| compound | space group | system | method | remark | result | experimental value |
|---|---|---|---|---|---|---|
| Zr2CoRh | P4/mmm | - | MACE-MPA-0 (machine-learned potential) | - | bulk modulus B0 141 GPa | - |
| NbWMoO9 | P3m1 | - | optB86b-vdW | - | N(E) within ~0.4 eV of EF 0.423 states/eV per atom; maximum local spin moment 0.000 μB | - |
| BN | Fmm2 | - | GW (G₀W₀@HSE06) | - | computed energy band gap 5.42 eV | BN (hexagonal, P63/mmc): band gap 5.8 eV (298 K) |
| ZrPt2S5Se | P3m1 | - | HSE06+D3(BJ) | - | bulk modulus B0 57 GPa | - |
| TaNbWMo | I4/mmm | biaxially strained by -1% in the (001) plane | r2SCAN | without LO-TO splitting | top zone-centre optical mode 253 1/cm | - |
| Cd2SnPbPAs3 | P1 | - | PBEsol | without LO-TO splitting | top zone-centre optical mode 306 1/cm | - |
| Ag2CuPS4 | I-4 | - | rSCAN | - | hole effective mass (harmonic mean over directions) 0.899 m₀ | - |
| Li2CdZnSb2 | R3m | - | LDA | - | E_form -0.29 eV atom⁻¹ | - |
| CsLiH4N2 | Pm | - | PET-OMAD-S (machine-learned potential) | - | lowest optical phonon frequency at Γ (imaginary shown as negative) -495.8 1/cm | - |
| Ag3Al | Imm2 | - | HSE06 | without LO-TO splitting | top zone-centre optical mode 233 1/cm | - |
| Mg4SSe2Te | R3m | - | r2SCAN | - | lowest optical phonon frequency at Γ (imaginary shown as negative) 36.61 1/cm | - |
| Zr2VTa | R-3m | - | optB86b-vdW | not the ground state | N(E) within ~0.4 eV of EF 1.628 states/eV per atom; maximum local spin moment 1.490 μB | - |
| BiSb3Se6 | Cm | - | HSE06+D3(BJ) | - | volume 26.6 Å³ per atom | - |
| PbSe2 | Pnnm | - | PET-OMat-S (machine-learned potential) | - | volume 32.9 Å³ per atom | - |
| W2IrPt | Pmmm | - | r2SCAN+SOC | - | E_form -0.23 eV atom⁻¹ | - |
| TaNi5 | P-62m | -4.5% uniaxial strain along [0001] | EAM (force field) | - | volume 11.4 Å³ per atom | - |
| Ga4BP5 | R3m | - | MS1 | - | volume 18.6 Å³ per atom | - |
| Sc4CuAgGa6 | Fmm2 | - | AM05 | doubtful: it includes the strain energy of another functional's geometry | E_form -0.57 eV atom⁻¹ | - |
| InAl3PAs3 | Pmm2 | at p = 2 GPa | PBEsol | doubtful | total (electronic + ionic) dielectric constant 12.1 | - |
| CaAlGa2 | Cmcm | - | r2SCAN | - | computed energy band gap 0.00 eV | - |
| Ti5MoCN5 | P3m1 | - | vdW-DF2 | - | N(E) within ~0.4 eV of EF 0.511 states/eV per atom | - |
| MgZn3O4 | P-43m | - | HSE06@PBE | - | computed energy band gap 3.10 eV | Mg0.25Zn0.75O (alloy, wurtzite, P63mc): band gap 3.8 eV (film, 300 K, optical absorption) |
| Nb3GaC2 | P6_3/mmc | - | r2SCAN | - | phonon resistivity ρph perpendicular to c at T = 300 K 56.70 μΩ·cm; phonon contribution to the c-axis resistivity at 300 K 96.52 μΩ·cm; λep 0.514; electron mean free path at 300 K 5.216 nm | - |
| MoIrGe | F-43m | constrained to the TiIrGe lattice | LDA (VWN) | - | computed energy band gap 0.00 eV | - |
| VIr2Rh | P4/mmm | +2% biaxial strain in the (110) plane, other dimensions held | HSE06 | without LO-TO splitting | top zone-centre optical mode 217 1/cm | - |
| Hg3Zn2Te5 | I-4m2 | uniaxial strain ∥ [001]: +2.4% | r2SCAN+D3(BJ) | - | computed energy band gap 0.24 eV | - |
| BaIn2P2 | R-3m | - | r2SCAN | - | conduction-band effective mass 0.08 m₀ | - |
| RbInSe | Cmcm | -1% uniaxial strain along [010] | HSE06 | doubtful: the run may have ended in a false, metastable or unconverged electronic or spin state | computed energy band gap 0.45 eV | - |
| Pb4Cd2Se5S | C2/m | - | SevenNet-0 (machine-learned potential) | - | volume 27.4 Å³ per atom | - |
| Sc2SeS | R-3m | - | PBEsol | - | Debye temperature from elastic wave velocities 419.4 K | - |
| TiHfIr2 | P4/mmm | constrained to the ScHfIr2 lattice | PBEsol | - | N(E) within ~0.2 eV of EF 0.949 states/eV per atom; ⟨vF⟩ 2.796 10⁵ m/s; isotropically averaged Drude plasma energy 4.623 eV; intraband plasma energy for polarisation parallel to the basal plane 4.402 eV; c-axis Drude plasma frequency 5.037 eV; bulk resistivity × MFP, directional mean 10.17 10⁻¹⁶ Ω m² | - |
| Ga3NPAs | P3m1 | - | PET-OMat-S (machine-learned potential) | - | elastic modulus C44 40.32 GPa; ν (Hill average) 0.268; calculated Vickers hardness (empirical relation) 6.546 GPa; polycrystalline P-wave velocity 5.291 km/s; speed of sound (shear waves, polycrystal) 2.978 km/s; Debye temperature from elastic wave velocities 372.1 K | - |